DFT results

DFT (r2SCAN) run on rock-salt MgS [Fm-3m] finished: mean clamped-ion dielectric constant = 4.899, n_avg (long-wavelength limit, mean over directions) = 2.213, birefringence (ne − no) = 0.000; vs measured: electronic permittivity = 5.11 (rock-salt), refractive index = 2.268 (at 589 nm, 298 K)
MS2 run on Pt2Hf3Mg [P4/mmm] finished: DOS within ~0.2 eV of EF = 0.772 states/eV per atom
DFT (PBEsol) run on Bi5GeS5 [C2/m] finished: optical reflectivity at a wavelength of 589 nm = 62.54 %, real refractive index (589 nm) = 3.991, extinction coefficient k at 589 nm = 4.207, real refractive index (193 nm) = 1.094, extinction coefficient k at 193 nm = 1.273
DFT (r2SCAN) run on Rh2ScYbTe2 [P-4m2], (001) plane strained biaxially by -0.5% finished: unit-cell parameter a = 4.474 Å, unit-cell parameter c = 6.420 Å, density = 8.773 g/cc, average nearest-neighbor distance = 2.731 Å, shortest Rh–neighbor distance in the first coordination shell = 2.682 Å, longest Rh–X distance (X = first-shell neighbor) = 2.828 Å
DFT (r2SCAN) run on Pd3Se4 [C2/m], ε_[100] = -1.5%, uniaxial finished: DOS within ~0.2 eV of EF = 0.449 states/eV per atom
PET-OMat-S (machine-learned potential) run on HfTa2CrC3 [R3m] finished: wavenumber of the lowest-lying optical phonon at the Brillouin zone centre (negative if imaginary) = 78.96 cm⁻¹
DFT (PBEsol) run on OsPbF6 [R-3m] (remark: without LO-TO splitting) finished: ω_max(Γ) = 616 cm⁻¹
DFT-LDA run on Mg2Ge [Pnma], +0.8% biaxial strain in the (001) plane finished: DOS within ~0.4 eV of EF = 0.203 states/eV per atom, E_strain = 0.871 meV/atom, avg. in-plane stress (+ = tension) = 0.924 GPa
optPBE-vdW run on Co2PtAl5 [I4/mmm] finished: wavenumber of the lowest-lying optical phonon at the Brillouin zone centre (negative if imaginary) = 39.09 cm⁻¹
MS-B86bl run on ZrNbMo2S8 [P-6m2] finished: DOS within ~0.4 eV of EF = 0.299 states/eV per atom
GFN1-xTB (tight binding) run on Cu7Ag [P-6m2], +0.75% biaxial strain in the (10-10) plane finished: E_strain = 0.417 meV/atom, avg. in-plane stress (+ = tension) = 0.680 GPa
GAM run on In6Rh4Ti3Sc3 [Amm2] finished: average volume per atom = 19.3 Å3/atom
DFT (r2SCAN) run on Y2V2O7 [Fd-3m], at 4.5 GPa finished: unit-cell parameter a = 9.935 Å, density = 5.306 g/cc, average nearest-neighbor distance = 1.981 Å, shortest Y–neighbor distance in the first coordination shell = 2.151 Å, longest Y–X distance (X = first-shell neighbor) = 2.151 Å, volumetric change = -1.966 %; vs measured: Y2V2O7 (Fd-3m) at ambient pressure: a = 10.014 Å (X-ray diffraction)
rev-vdW-DF2 run on NbSnVS6 [Cm] finished: magnetic moment per atom = 0.10 μ_B/atom
SevenNet-0 (machine-learned potential) run on LaNi4Ga2Al [R-3m] finished: wavenumber of the lowest-lying optical phonon at the Brillouin zone centre (negative if imaginary) = 59.83 cm⁻¹
rev-vdW-DF2 run on WTe3Se8 [R-3m] finished: average volume per atom = 27.2 Å3/atom
DFT (r2SCAN) run on NiScLiSi [F-43m] finished: single-crystal elastic constant C44 = 94.24 GPa, Poisson's ratio (Voigt–Reuss–Hill average) = 0.218, longitudinal sound speed in the polycrystalline material = 7.189 km/s, speed of sound (shear waves, polycrystal) = 4.317 km/s, θD from the mean sound velocity = 603.3 K
DFT (PBEsol) run on InAgS2 [R-3m] finished: DOS within ~0.2 eV of EF = 0.192 states/eV per atom, average band velocity magnitude at EF = 3.404 10⁵ m/s
PET-OMat-S (machine-learned potential) run on Ga4NbZr [P6/mmm] finished: ΔHf = -0.23 eV atom⁻¹
hybrid DFT (HSE06) run on Ga3InZn4La4 [Pm] finished: average volume per atom = 23.6 Å3/atom
MACE-MPA-0 (machine-learned potential) run on L12 Cu3Al [Pm-3m] finished: average volume per atom = 12.5 Å3/atom
PET-OMat-S (machine-learned potential) run on CoW4P [P4/mcc] finished: isotropic shear modulus μ (Hill approximation) = 98.97 GPa, VRH Young's modulus = 265.4 GPa, single-crystal elastic constant C11 = 410.4 GPa, single-crystal elastic constant C12 = 246.6 GPa, single-crystal elastic constant C13 = 194.8 GPa, single-crystal elastic constant C33 = 414.1 GPa
r2SCANh run on Sn2Sb2Te3S2 [Cm] finished: theoretical band gap = 0.49 eV
hybrid DFT (HSE06) run on Pb2MgI6 [C2/m] finished: theoretical band gap = 3.29 eV
DFT (r2SCAN) run on CaP2GeO6 [R-3] (remark: doubtful: the cell's symmetry or starting geometry may have kept it from a lower structure) finished: density = 3.282 g/cc, average nearest-neighbor distance = 1.715 Å, unit-cell parameter a = 5.310 Å, unit-cell parameter c = 16.82 Å, avg. NN distance at the P site (3 neighbors) = 1.546 Å
DFT (r2SCAN) run on HgCu2GeSe2Te2 [Amm2], ε_[100] = +3.6%, uniaxial finished: E_strain = 5.863 meV/atom, applied uniaxial stress (σ > 0 for tension) = 2.051 GPa
DFT (r2SCAN) run on CoTi2Sb [P2_1/m], lattice fixed to that of Zr2CoSb finished: θD from the mean sound velocity = 299.9 K
HISS run on GaNiPtPd [P4/nmm] finished: DOS within ~0.2 eV of EF = 0.355 states/eV per atom
DFT (PBEsol) run on HgPb2S2Te [Cm] finished: harmonic mean of the directional hole effective masses = 0.339 mₑ, isotropic shear modulus μ (Hill approximation) = 16.60 GPa, VRH Young's modulus = 42.67 GPa, Poisson's ratio (Voigt–Reuss–Hill average) = 0.285, longitudinal sound speed in the polycrystalline material = 2.647 km/s
rev-vdW-DF2 run on InGeTe3 [P-31m] finished: average volume per atom = 31.9 Å3/atom
DFT (r2SCAN) run on FeMnNbHf [F-43m] finished: single-crystal elastic constant C44 = 72.29 GPa, Poisson's ratio (Voigt–Reuss–Hill average) = 0.296, longitudinal sound speed in the polycrystalline material = 5.579 km/s, speed of sound (shear waves, polycrystal) = 3.003 km/s, θD from the mean sound velocity = 408.1 K
DFT (r2SCAN) run on BeZnSeTe [I-4m2] finished: effective mass of electrons = 0.20 mₑ